[PBEsol] ScZrPd4 (F-43m, no. 216): cell volume per atom = 16.8 Å3/atom
[PET-OMat-S (machine-learned potential)] TaVMoC2 (R3m, no. 160): cell volume per atom = 11.6 Å3/atom
[PBE] Ba2PbSnO6 (Fm-3m, no. 225): cell volume per atom = 15.6 Å3/atom
[MACE-MPA-0 (machine-learned potential)] beta-lithium nitride, (10-10)-plane biaxial strain: +2.25%: cell volume per atom = 8.9 Å3/atom [expt.: unstrained Li3N (P6/mmm): volume = 11.36 Å³/atom (diffraction)]
[PBE] AuLi (P63/mmc): cell volume per atom = 19.1 Å3/atom
[PBEsol] VWN2 (R-3m, no. 166), under 5 GPa (remark: doubtful): cell volume per atom = 9.2 Å3/atom
[SevenNet-0 (machine-learned potential)] KAuF4 (potassium tetrafluoroaurate) (I4/mcm, no. 140): cell volume per atom = 18.6 Å3/atom [expt.: volume = 17.01 Å³/atom (diffraction)]
[PET-MAD-S 1.6 (machine-learned potential)] CrTeO6 (P4mm, no. 99), under 10 GPa: cell volume per atom = 12.2 Å3/atom